DFT results

With PBE+U, we obtain for CoPdO2 delafossite an atomic volume of 11 Å³ per atom.

With r²SCAN+rVV10, we obtain for B2 ScIr [Pm-3m, cubic] a net spin moment of 0.0 μB/atom.

Calculations on calcite-type FeBO3 [R-3c, rhombohedral] with vdW-DF2 (remark: without LO-TO splitting) yield a maximum zone-center phonon frequency (no LO-TO splitting) of 1096 cm⁻¹.

Calculations on orthorhombic Ruddlesden–Popper La4Ni3O10 [Cmce, orthorhombic] with RPBE yield a calculated bandgap of 0.2 eV.

Experimentally, LiI (Fm-3m) has a C44 of 14.07 GPa (NaCl type, single crystal, 295 K). With r²SCAN0, we obtain for LiI [Fm-3m, cubic] an elastic stiffness c33 of 35.8 GPa, an elastic stiffness c44 of 15.8 GPa and an elastic stiffness c66 of 15.8 GPa.

Experimentally, SrSe (Fm-3m) has a zone-centre TO phonon of 141 cm⁻¹. With LAK, we obtain for rock-salt SrSe [Fm-3m] a TO phonon frequency at Γ of 138 cm⁻¹.

Experiment gives TlBr (Pm-3m) a formation enthalpy of -41.5 kcal/mol (298 K). Calculations on CsCl-type TlBr [Pm-3m] with r²SCAN+D4 yield an E_form of -1.0 eV/atom.

With DFT-r2SCAN, we obtain for K2Mo2O7 [P-1, triclinic] (geometry optimized at the r²SCAN+rVV10 level) an ε_inf of 3.25.

In the lab, LaSi (Pnma) shows a volume of 25.16 Å³/atom (diffraction). With B3LYP, we obtain for FeB-type LaSi an atomic volume of 27 Å³ per atom.

Experiment gives MoSi2 (I4/mmm) a C33 of 514.5 GPa, a C44 of 207 GPa (C11b, single crystal, 0 K values) and a C66 of 200 GPa (C11b, single crystal, 0 K values). With revPBE+D3, we obtain for α-MoSi2 an elastic stiffness c33 of 575 GPa, an elastic stiffness c44 of 227 GPa and an elastic stiffness c66 of 227 GPa.

As measured, BaCuTeF (P4/nmm) has a band gap of 2.3 eV. Calculations on BaCuTeF [P4/nmm, tetragonal] with BEEF-vdW yield a calculated bandgap of 1.1 eV.

In the lab, HfRh (Pm-3m) shows a = 3.227 Å (experimental value quoted from Pearson's Handbook). With PBE+D3, we obtain for HfRh [Pm-3m, cubic] a lattice parameter a of 3.242 Å.

Experimentally, AgTe (Pnma) has a volume of 25.74 Å³/atom (diffraction). With r²SCAN-L, we obtain for empressite (AgTe) an atomic volume of 27 Å³ per atom.

In experiments on Ni2MnIn (Fm-3m), the formation enthalpy is -97.99 kJ/mol, or -0.2539 eV/atom (298 K, direct reaction calorimetry). With B3LYP, we obtain for Heusler Ni2MnIn an E_form of -0.2 eV/atom.

With OFR2, we obtain for Ni2NbAl [Fm-3m, cubic] a net spin moment of 0.0 μB/atom.

When ZnS (F-43m) is measured, the band gap is 3.8 eV (cubic, single crystal). With vdW-DF-cx, we obtain for zincblende ZnS [F-43m, cubic] a calculated min. direct gap of 2.11 eV.